Computed values

Crystal  Symmetry  Case  Functional  Result  measured
MgBe2Se3  #36  -  DFT-r2SCAN  bulk modulus 68 GPa  -
Mg3Ni2O4(O2)  #12  -  DFT-r2SCAN  energy of formation -1.9 eV per atom  -
Ag25Bi3O18  #147  -  r2SCAN+rVV10  shear modulus 13 GPa; Young's modulus 36 GPa  -
Hf4In5Al  P4/m  -  DFT-r2SCAN  net moment 0.0 μB per atom  -
Fe5Ni  #65  -  DFT-r2SCAN  net moment 2.4 μB per atom  -
ZnIn2Te4  #82  -  DFT-HSE06  lattice thermal conductivity along a at 300 K by the Boltzmann equation in HSE06 3.48 W/(m K); lattice thermal conductivity along b at 300 K by the Boltzmann equation in HSE06 3.48 W/(m K); lattice thermal conductivity along c at 300 K by the Boltzmann equation in HSE06 3.89 W/(m K); free path beyond which half of the heat is carried at 300 K by the Boltzmann equation in HSE06 82.5 nm; mean lattice thermal conductivity with one isotope of each element at 300 K by the Boltzmann equation in HSE06 3.66 W/(m K); share of the heat-carrying phonons' scattering that is by four-phonon collisions at 300 K by the Boltzmann equation in HSE06 10.5 %  thermal conductivity = 2.1 W/(m K) (300 K)
Fe4Ni3  I4/mmm  -  DFT-r2SCAN  largest atomic moment 2.94 μB; magnetisation 1.96 T; size of the spin polarisation at Fermi level 56 %; lead of parallel spins over the best other order 33 meV per magnetic atom  -
ZnAlAsSe  #9  -  r2SCAN+rVV10  volume 23 Å³ per atom  -
ordered Ga0.75Al0.25P  #215  -  r2SCAN+rVV10  energy of formation -0.6 eV per atom  -
Zr2TcIn  P4/mmm  -  phonons alone in r2SCAN, at 300 K  mean free path of electrons at 300 K in r2SCAN, with any correction for spin-orbit coupling 12.3 nm; phonon-limited resistivity at 300 K in r2SCAN, with any correction for spin-orbit coupling 32.63 μΩ cm  -
RaCaF4  #36  (0 4 1) face  r2SCAN+rVV10  surface energy 0.6 J/m²  -
Ca3MgTe4  #65  -  r2SCAN+rVV10  bulk modulus 44 GPa  -
delafossite AgFeO2  #166  -  r2SCAN+U  density 6.51 g/cm³; energy above competing phases -30 meV/atom  density = 6.39 g/cm³ (delafossite, single crystal, Berman balance in toluene)
Ga2TeS2  I41md  -  r2SCAN+rVV10  energy of formation -0.7 eV per atom  -
Ta3Pd2  #139  (0 0 1) face  r2SCAN+rVV10  work function 4.5 eV  -
C49 ZrSi2  -  -  DFT-r2SCAN  density 4.87 g/cm³; energy above competing phases -2 meV/atom; cohesive energy 5.66 eV/atom; states at Fermi level 0.21 per eV per atom  density = 4880 kg/m³ (orthorhombic)
Mn3Ga2Al  #65  -  r2SCAN+DMFT at 600 K with a fixed double counting, paramagnetic, with an assumed rate for phonons  resistivity at 600 K by DMFT 178 μΩ cm; paramagnet's Seebeck coefficient at 600 K by DMFT 0.0 μV/K  -
AgTe5  P-1  -  r2SCAN+rVV10  bulk modulus 41 GPa  -
Co2MnSn  Fm-3m  -  r2SCAN+rVV10  calculated band gap 0.0 eV  -
Ca10(PO4)6S  #147  -  DFT-r2SCAN  net moment 0.0 μB per atom  -
Ba4Zr3TiO12  #123  -  DFT-HSE06  electronic permittivity 4.49; lowest optical vibration at Γ -335 cm⁻¹; highest vibration at Γ, with the longitudinal shift 741 cm⁻¹  -
Ba2Zn3In5  #72  (1 0 1) face  DFT-r2SCAN  surface energy 0.7 J/m²  -
Sr2(CN2)Cl2  #12  -  DFT-r2SCAN  volume 21 Å³ per atom  volume = 20.98 Å³/atom (diffraction)
Be2SnSiSb4  #82  -  AMSET without the carriers' screening of phonons (r2SCAN's bands fitted to HSE06's, with spin-orbit coupling)  share of polar phonons in the pure crystal's scattering of electrons at 900 K 94 %; ratio of the best axis's peak power factor with electrons at 900 K by AMSET to the worst axis's at that doping 3.4; peak power factor with electrons at 900 K by AMSET along the best axis 52.5 μW/(cm K²); conductivity with 10¹⁹ electrons per cm³ at 900 K by AMSET 355 S/cm; mobility with 10¹⁹ electrons per cm³ at 900 K by AMSET 198 cm²/(V s)  -